First-principles data

BeAg2GeS4 (I-42m, No. 121) (at the lattice parameters of BeAg2SnS4) was studied in LDA, where its minimum optical phonon frequency ω_min at the Γ point (imaginary modes negative) equals 58.55 1/cm. Within PET-OMat-S (machine-learned potential), Si7Ge9 (P3m1, No. 156) (+2.4% [0001] uniaxial strain) is found to have a minimum optical phonon frequency ω_min at the Γ point (imaginary modes negative) of 38.06 1/cm. Within rev-vdW-DF2, TeS2 (R-3m) is found to have a minimum optical phonon frequency ω_min at the Γ point (imaginary modes negative) of 88.96 1/cm. Within r2SCAN, GaB2P3 (P3m1) (-0.8% biaxial strain in the (0001) plane) is found to have a minimum optical phonon frequency ω_min at the Γ point (imaginary modes negative) of 113.5 1/cm. Y2Ru2Zn (Immm) (+1.2% shear strain between [010] and [100]) was studied in HSE06, where its minimum optical phonon frequency ω_min at the Γ point (imaginary modes negative) equals 109.7 1/cm. Within PBEsol, K4Se3S (P3m1, No. 156) is found to have a minimum optical phonon frequency ω_min at the Γ point (imaginary modes negative) of 42.73 1/cm. Cs2AlCl5 (P4/mmm, No. 123) was studied in PET-MAD-S 1.6 (machine-learned potential), where its minimum optical phonon frequency ω_min at the Γ point (imaginary modes negative) equals -103.0 1/cm. CaSb2HfO6 (R3, No. 146) (at the lattice parameters of CaSb2TiO6) was studied in r2SCAN, where its minimum optical phonon frequency ω_min at the Γ point (imaginary modes negative) equals 76.63 1/cm, its average ε∞ equals 4.179, its orientationally averaged refractive index in the long-wavelength limit equals 2.044 and its Δn (ne − no) equals -0.073. Within PBEsol, ZrPtGa5 (P4/mmm, No. 123) is found to have a minimum optical phonon frequency ω_min at the Γ point (imaginary modes negative) of 80.26 1/cm, a ρab (phonon-limited, 300 K) of 48.92 μΩ·cm, a c-axis electron-phonon resistivity at 300 K of 88.36 μΩ·cm, an electron-phonon mass enhancement parameter λ of 1.569 and an electron mean free path at 300 K of 2.405 nm. Within PET-OMAD-S (machine-learned potential), Nb2AuC (P6_3/mmc, No. 194) is found to have a minimum optical phonon frequency ω_min at the Γ point (imaginary modes negative) of 56.09 1/cm. Within PBEsol, In2Te (C2/m, No. 12) is found to have a minimum optical phonon frequency ω_min at the Γ point (imaginary modes negative) of 14.68 1/cm. potassium lutetium sulfide (R-3m, No. 166) was studied in r2SCAN, where its minimum optical phonon frequency ω_min at the Γ point (imaginary modes negative) equals 109.3 1/cm, its average lattice thermal conductivity at 300 K equals 5.134 W/m·K, its phonon thermal conductivity perpendicular to the c-axis at 300 K equals 6.257 W/m·K, its κL along the c axis at 300 K equals 2.888 W/m·K and its lattice thermal conductivity (κxx + κyy + κzz)/3 at 300 K with one isotope per element equals 5.162 W/m·K. Within PET-OMat-S (machine-learned potential), CaMn3O6 (R3, No. 146) is found to have a minimum optical phonon frequency ω_min at the Γ point (imaginary modes negative) of 168.5 1/cm. Within PBEsol, ScCuS2 (P3m1, No. 156) is found to have a minimum optical phonon frequency ω_min at the Γ point (imaginary modes negative) of 107.5 1/cm, an average ε∞ of 11.07 and an orientationally averaged refractive index in the long-wavelength limit of 3.327. Within SevenNet-0 (machine-learned potential), TiNbC (R-3m) is found to have a minimum optical phonon frequency ω_min at the Γ point (imaginary modes negative) of 58.26 1/cm. Al4GeSnO10 (Amm2, No. 38) was studied in rigid-ion Morse (force field), where its minimum optical phonon frequency ω_min at the Γ point (imaginary modes negative) equals 102.8 1/cm. SnSTe (C2/m) (+1.6% biaxial strain in the (100) plane, other dimensions held) was studied in r2SCAN+rVV10, where its minimum optical phonon frequency ω_min at the Γ point (imaginary modes negative) equals 59.84 1/cm. Within GFN1-xTB (tight binding), anti-rutile dititanium nitride is found to have a minimum optical phonon frequency ω_min at the Γ point (imaginary modes negative) of -141.2 1/cm. Within HSE06, iron palladium (I4_1/amd, No. 141) ((001)-plane biaxial strain: -0.5%) is found to have a minimum optical phonon frequency ω_min at the Γ point (imaginary modes negative) of -435.6 1/cm. Within HSE06, CaAg2Ga (R-3m, No. 166) is found to have a minimum optical phonon frequency ω_min at the Γ point (imaginary modes negative) of 32.88 1/cm. Within PBEsol, emplectite (CuBiS2) (external pressure of 4.5 GPa) is found to have a minimum optical phonon frequency ω_min at the Γ point (imaginary modes negative) of 22.03 1/cm, an average lattice thermal conductivity at 300 K of 3.124 W/m·K and a lattice thermal conductivity (κxx + κyy + κzz)/3 at 300 K with one isotope per element of 3.133 W/m·K. In the lab, CuBiS2 (Pnma) at ambient pressure shows a thermal conductivity of 0.5 W/(m K) (300 K). Within PBEsol, K2Li2SSe (P4mm) is found to have a minimum optical phonon frequency ω_min at the Γ point (imaginary modes negative) of 99.79 1/cm, an average lattice thermal conductivity at 300 K of 2.656 W/m·K, a phonon thermal conductivity perpendicular to the c-axis at 300 K of 3.196 W/m·K, a κL along the c axis at 300 K of 1.578 W/m·K and a lattice thermal conductivity (κxx + κyy + κzz)/3 at 300 K with one isotope per element of 2.709 W/m·K. In3GaP3As (Amm2, No. 38) ((001)-plane biaxial strain: +2%) was studied in PBEsol, where its minimum optical phonon frequency ω_min at the Γ point (imaginary modes negative) equals 50.71 1/cm. Within PBEsol, VMo3Ga2C2 (P3m1) is found to have a minimum optical phonon frequency ω_min at the Γ point (imaginary modes negative) of 85.82 1/cm, a ρab (phonon-limited, 300 K) of 22.94 μΩ·cm, a c-axis electron-phonon resistivity at 300 K of 113.5 μΩ·cm, an electron-phonon mass enhancement parameter λ of 0.624 and an electron mean free path at 300 K of 3.579 nm.